1T-HfSe2 (space group P-3m1), sheet, 1 layer | r2SCAN meta-GGA | theoretical band gap 0.85 eV; vs measured: bulk HfSe2 (CdI2 type, P-3m1): band gap = 1.13 eV (indirect, optical absorption)
PdPtTe₄ (space group P2₁/c, #14) | WC | theoretical band gap 0.00 eV
VBC (space group P6̄m2, #187), (112̄0) slab, film thickness 6.9 Å | GGA-PBE | theoretical band gap 0.00 eV
NbTiTa₂B₄ (space group P2/m, #10) | WC | theoretical band gap 0.00 eV
ZnPbO₂ (space group P4mm, #99), two-dimensional crystal, 2 ML | r2SCAN meta-GGA | theoretical band gap 1.42 eV
Sc₂YCs₆As₃Se₃ (space group P6̄2m, #189) | PBE0 | theoretical band gap 0.90 eV
fluorite CdF2 (space group Fm-3m), (110) surface, 9.4 Å film | HSE06@PBE | theoretical band gap 5.14 eV; vs measured: bulk CdF2 (Fm-3m): band gap = 8.0 eV (approximate value)
Cu₄Pt (space group R3̄m, #166), (101̄1) slab, film thickness 4.5 Å | r2SCAN meta-GGA | theoretical band gap 0.00 eV
M'-YTaO4 (space group P2/c) | GGA-PBE | theoretical band gap 4.04 eV; vs measured: optical gap = 5.1 eV (at an unstated temperature, from absorption and luminescence, on a powder)
GeSi5 (space group P3m1), (11-20) surface, 3.9 Å film, hydrogen-capped | HSE06@PBE | theoretical band gap 2.84 eV
TiSi (space group Cmmm, #65), (100) slab, film thickness 7.2 Å | GGA-PBE | theoretical band gap 0.00 eV; vs measured: bulk TiSi (Pnma): band gap = 0 eV (metallic, no gap)
Zn₂MgS₃ (space group P3m1, #156), (112̄0) slab, film thickness 7.7 Å | HSE06 hybrid DFT | theoretical band gap 3.90 eV
Nb₂Te₃S, two-dimensional crystal | DFT-LDA | theoretical band gap 0.00 eV
Ge₂ScSbTe₅ (space group Cm, #8) | r2SCAN meta-GGA | theoretical band gap 0.37 eV
GeSiO₄ (space group Cmmm, #65), (100) slab, film thickness 6.1 Å | HSE06@PBE | theoretical band gap 5.18 eV
Co₂C (space group Pnnm, #58), (100) slab, film thickness 8.6 Å | GGA-PBEsol | theoretical band gap 0.00 eV
Al₂Y₂GeSi (space group Amm2, #38), (010) slab, film thickness 8.0 Å | GGA-PBEsol | theoretical band gap 0.00 eV
α-NaAlO2 (space group R-3m), (11-20) surface, 8.6 Å film | GGA-PBEsol | theoretical band gap 3.07 eV
LaGdO₃ (space group P3m1, #156), (112̄0) slab, film thickness 3.8 Å | GGA-PBEsol | theoretical band gap 2.66 eV
Ga₂CO (space group P3m1, #156), (112̄0) slab, film thickness 6.7 Å | r2SCAN meta-GGA | theoretical band gap 0.17 eV
Cd₆SeSTe₄ (space group P3, #143) | HSE06@PBE | theoretical band gap 1.09 eV
Rb₂H₄ZnCdO₂I₆ (space group P1, #1) | HSE06@PBE | theoretical band gap 3.74 eV
Zn₄Li₄AsP₃ (space group P4̄3m, #215) | HSEsol | theoretical band gap 1.44 eV
SbI₃ClF₇ (space group P1, #1) | PBE0 | theoretical band gap 3.56 eV
Mg (space group Cmcm, #63) | revPBE | theoretical band gap 0.00 eV; vs measured: Mg (P63/mmc): band gap = 0 eV (a metal, no gap)
HfSi, (100) film, about 14 Å thick, with Pd for the outermost Hf | r2SCAN meta-GGA | theoretical band gap 0.00 eV
TiHf₂S₃Se₃ (space group Cm, #8), two-dimensional crystal, 1-layer | rev-vdW-DF2 | theoretical band gap 0.18 eV
orthorhombic SnCd₂O₄, (010) slab, film thickness 14.9 Å | r2SCAN meta-GGA | theoretical band gap 0.97 eV
Heusler AlMn₂V (space group Fm3̄m, #225), (110) slab, film thickness 10.1 Å | r2SCAN meta-GGA (remark: doubtful) | theoretical band gap 0.00 eV
Al4P2AsSb (space group R3m) | HSEsol | theoretical band gap 0.81 eV
4H-ZnSe | HSE06@PBE | theoretical band gap 2.34 eV; vs measured: ZnSe (F-43m): band gap = 2.6 eV (0 K)
Ga₂InNi₆Mn₃ (space group P3̄m1, #164), (101̄0) slab, film thickness 3.6 Å | GGA-PBE | theoretical band gap 0.00 eV